PET-OMat-S (machine-learned potential) gives Li₆BSi₂ in P6̄2m, #189 a minimum optical phonon frequency ω_min at the Γ point (imaginary modes negative) of -100.9 cm-1.
HSEsol predicts that nitratine (sodium nitrate) in R3̄c, #167 has a computed minimum direct band gap of 5.261 eV.
PET-MAD-S 1.6 (machine-learned potential) gives TaYSr₂F₁₂ in C222, #21 (remark: without LO-TO splitting) a highest Γ-point phonon frequency of 635 cm-1.
PBE predicts that MnP-type platinum silicide has a bulk modulus B of 172 GPa.
PET-OMat-S (machine-learned potential) predicts that AlGaInP₃ in P3m1, #156 (under biaxial strain of -2% in the (0001) plane) has an atomic volume of 22 Å³ per atom.
SCAN gives tin nitride (Sn₃N₄) in I4̄3d, #220 (remark: doubtful) a hole effective mass mh* harmonically averaged over directions of 1.306 m₀.
PBE+U gives VCo₂O₃F₃ in Pmn2₁, #31 an atomic volume of 11 Å³ per atom.
SevenNet-0 (machine-learned potential) predicts that ordered Mg₀.₄Zn₀.₆O in Cm, #8 has a formation energy of -1.9 eV/atom.
LDA predicts that BiVSe4 in P21/m (started as P21/m) has a formation energy of -0.2 eV/atom.
LDA predicts that cubic calcium ruthenium trioxide in Pm3̄m, #221 (remark: doubtful) has an atomic volume of 11 Å³ per atom. In the lab, CaRuO3 (Pnma) shows a volume of 11.29 Å³/atom (diffraction).
LDA gives BaNa₂Si₄ in Ima2, #46 (remark: doubtful: it includes the strain energy of another functional's geometry) a formation energy of -0.2 eV/atom.
r2SCAN predicts that AlGaIn₂S₆ in P6̄m2, #187 has an average electron effective mass of 0.15 m₀.
PBE+D4 gives Zn₃HgCdTe₅ in Cm, #8 an average electron effective mass of 0.05 m₀.
PBE gives Fe₃Mo₃Ge₂ in Pmmm, #47 (-1.5% [100] uniaxial strain) a density of states within about 0.2 eV of the Fermi energy of 0.845 states/eV per atom, a spin polarization P close to the Fermi level of -31.54 %, a largest local spin magnetic moment μ_spin of 2.324 μ_B, a strain energy of 0.628 meV atom⁻¹ and a σ (uniaxial, tension positive) of -1.082 GPa.
MACE-MPA-0 (machine-learned potential) predicts that CdHgSTe in R3m (at 1.5 GPa) (remark: without LO-TO splitting) has a highest Γ-point phonon frequency of 232 cm-1.
CHGNet 0.3.0+D3(BJ) (machine-learned potential) gives bismuth telluride (Bi₂Te₃) in R3̄m, #166 (+1% biaxial (0001) strain at constant perpendicular cell length) a strain energy of 1.538 meV atom⁻¹ and a mean in-plane normal stress in the tension-positive convention of 0.682 GPa.
PBEsol gives a sheet of calcium hydride iodide (CaHI) (in the CaHBr lattice) a computed minimum direct band gap of 3.564 eV.
r2SCAN predicts that TiSi₂C₃ in I4̄m2, #119 (under biaxial strain of +1% in the (001) plane) has an atomic volume of 11 Å³ per atom.
PBE gives LiBGeO₄ in I4̄, #82 (+3% shear, axes [110] and [001]) a static εr of 7. As measured, unstrained LiBGeO4 (I-4) has a static permittivity of 6.28 (polycrystal, 97% dense, Hakki-Coleman microwave resonator).
vdW-DF2 gives VPtSi in F-43m a magnetic moment per atom of 0.3 μB/atom.
LDA predicts that BiSnSbSe₄ in R3m, #160 has a formation energy of -0.1 eV/atom.
PBE predicts that PbY₃C in Pm3̄m, #221 has a formation energy of -0.6 eV/atom.
SevenNet-l3i5 (machine-learned potential) predicts that Ir₂PdSi₃ in P4mm, #99 (remark: doubtful: it relaxed to a cell whose proportions differ from the given one's by over 8%; without LO-TO splitting) has a highest Γ-point phonon frequency of 431 cm-1.
MACE-MPA-0+D3(BJ) (machine-learned potential) gives TiSiO4 in I41md a bulk modulus B of 258 GPa.